Simulation summary

compound; space group; system; functional; remark; result; lab value
Rb2HfIBr5; I4mm; -; PBEsol; -; calculated smallest direct gap 2.613 eV; -
CuRh5; P4/mmm, no. 123; -; PBEsol; -; volume 13.2 Å³/atom; -
SiC; Pnnm; -; WC; -; calculated smallest direct gap 1.818 eV; SiC (cubic, F-43m): smallest direct gap 6.0 eV (300 K)
CaGeZn; F-43m, no. 216; -; PET-MAD-S 1.6 (machine-learned potential); -; lowest optical phonon at the zone centre (negative if imaginary) 156.4 cm⁻¹; -
MgPt2Ga; I4/mmm; -; PET-OMat-S (machine-learned potential); -; lowest optical phonon at the zone centre (negative if imaginary) 61.43 cm⁻¹; -
Mg2N2Sr; P-3m1, no. 164; ε_biax = -1% in the (0001) plane; vdW-DF; -; "energy relative to the unstrained cell 1.744 meV/atom; mean in-plane stress, positive in tension -1.904 GPa"; -
Rb2SeSO5; P1; -; HSE06; -; calculated smallest direct gap 5.353 eV; -
AuIn2Pd; Fm-3m, no. 225; -; r2SCAN; -; formation energy -0.32 eV/atom; -
C2GeSi; P-6m2, no. 187; -; r2SCAN+D3(BJ); -; "lattice constant a 3.147 Å; lattice constant c 6.987 Å; density 3.457 g/cm³; mean distance to the nearest neighbour 1.817 Å; shortest distance from Si to its first shell of neighbours 1.817 Å; longest distance from Si to its first shell of neighbours 1.817 Å"; -
AgAl2NaS2Te2; C2, no. 5; -; LDA; doubtful: it includes the strain energy of another functional's geometry; formation energy -0.72 eV/atom; -
KRb3SeTe; R3m, no. 160; -; mBEEF; -; formation energy -1.20 eV/atom; -
Ni3InSn2; P6/mmm; +3% biaxial strain in the (0001) plane; r2SCAN; -; "density of states within about 0.2 eV of the Fermi level 0.355 states/eV per atom; energy relative to the unstrained cell 22.01 meV/atom; mean in-plane stress, positive in tension 6.360 GPa"; -
Br3ClRb4; Pm-3m, no. 221; uniaxially strained by +2.4% along [110], zero transverse strain; DD-RSH-CAM; -; calculated smallest direct gap 7.839 eV; -
TiIr7; Fm-3m; -; r2SCAN+rVV10; -; volume 14.2 Å³/atom; -
AgCuLa4Mg6; Fmm2, no. 42; -; AM05; -; formation energy -0.06 eV/atom; -
Ge4Si7Sn; P3m1, no. 156; -; HISS; -; volume 21.7 Å³/atom; -
COTa2; P3m1, no. 156; in the Ta2CN lattice; AM05; -; "density of states within about 0.2 eV of the Fermi level 0.171 states/eV per atom; mean Fermi velocity 3.676 10⁵ m/s"; -
Bi2CaMn2; P21/m, no. 11; -; PBEsol; not the ground state; magnetic moment 1.34 μB/atom; -
Mg2Pt3Sc2; R-3m, no. 166; -; LDA; -; density of states within about 0.2 eV of the Fermi level 0.541 states/eV per atom; -
Al2Ga2SeTe5; Cm, no. 8; -; LDA; -; volume 26.7 Å³/atom; -
CoNiAl2; Pmc21; -; PBEsol; -; volume 11.8 Å³/atom; -
AgCuZn; P3m1, no. 156; -; r2SCAN+D3(BJ); -; calculated band gap 0.00 eV; -
rock-salt InSe; Fm-3m; +2.25% biaxial strain in the (001) plane; PBEsol+SOC; -; lowest optical phonon at the zone centre (negative if imaginary) 67.81 cm⁻¹; -
AgPS; Pnma; +2.4% biaxial strain in the (001) plane; HSE06; -; volume 21.5 Å³/atom; -
LaPtInGa2; F222; -; MACE-MPA-0 (machine-learned potential); -; volume 21.1 Å³/atom; -
Ni2PdSe4; Cmmm, no. 65; -; HSE06; -; formation energy -0.20 eV/atom; -
Ba5SSe4; Immm, no. 71; uniaxially strained by +2.4% along [010], zero transverse strain; PBEsol; -; "lowest optical phonon at the zone centre (negative if imaginary) 47.62 cm⁻¹; mean electronic relative permittivity 5.327; long-wavelength refractive index (mean over directions) 2.308"; -
SnSiGe3; C2/m; -; PET-OMAD-S (machine-learned potential); -; volume 24.2 Å³/atom; -
Cl2IK; R-3m, no. 166; in the RbICl2 lattice; r2SCAN; -; lowest optical phonon at the zone centre (negative if imaginary) 14.94 cm⁻¹; -
Co2FeNi5; P2/m, no. 10; -; r2SCAN; -; magnetic moment 1.26 μB/atom; -
chalcopyrite P2SiZn; -; uniaxially strained by -1% along [110]; PBEsol; without LO-TO splitting; highest zone-center phonon 486 cm-1; unstrained P2SiZn (I-42d): highest zone-centre phonon 494 cm⁻¹ (optical phonon spectroscopy)
CaGaHf; P4/nmm, no. 129; -; PET-MAD-S 1.6 (machine-learned potential); -; volume 24.9 Å³/atom; -